With GW (G0W0@r²SCAN), we obtain for In2Si2O7 (C2/m) (-1.6% uniaxial strain along [010]) a calculated min. direct gap of 5.414 eV.
With DFT-HSE06, we obtain for KSbS2 (C2/c) (uniaxial [010] strain of +1.5%, laterally clamped) a calculated min. direct gap of 2.368 eV. Measurements on unstrained KSbS2 (C2/c) find a band gap of 1.67 eV (polycrystal, 300 K, database entry flagged as not calculated).
With SCAN, we obtain for RbIBr2 (R-3m) a calculated min. direct gap of 2.284 eV.
With DFT-HSE06, we obtain for Ga2PSb (R3m) (+2.4% biaxial strain in the (0001) plane) a calculated min. direct gap of 0.193 eV, an E(ε) − E(0) of 12.50 meV/atom and a ⟨σ∥⟩ (tension positive) of 3.270 GPa.
Calculations on SrCaSb (I4/mmm) (pressure: 2 GPa) with r²SCAN+rVV10 yield a calculated min. direct gap of 0.275 eV.
Calculations on magnesium tin nitride (MgSnN2) (I-42d) (+1% uniaxial strain parallel to [100]) with DFT (LDA) yield a calculated min. direct gap of 1.042 eV. When unstrained MgSnN2 (alloy, Fm-3m) is measured, the band gap is 2.3 eV.
Calculations on Na2CaSbH (P4/mmm) with DFT (LDA) yield a calculated min. direct gap of 1.386 eV.
With DFT-HSE06, we obtain for tetragonal silicon disulfide (I-42d) a calculated min. direct gap of 4.344 eV.
Calculations on CaAgAs (F-43m) with B1WC yield a calculated min. direct gap of 0.489 eV.
With DFT-PBEsol, we obtain for BaSrCdBr6 (Imm2) a calculated min. direct gap of 2.049 eV.
Calculations on tin(IV) sulfide (SnS2) (R-3m) (+3% uniaxial strain parallel to [1-100]) with PBEsol0 yield a calculated min. direct gap of 3.059 eV. Measurements on unstrained SnS2 (CdI2 type, P-3m1) find a smallest direct gap of 2.88 eV (single crystal, forbidden direct transitions, optical absorption).
With TASK, we obtain for Sr3SSe2 (P-3m1) a calculated min. direct gap of 4.285 eV.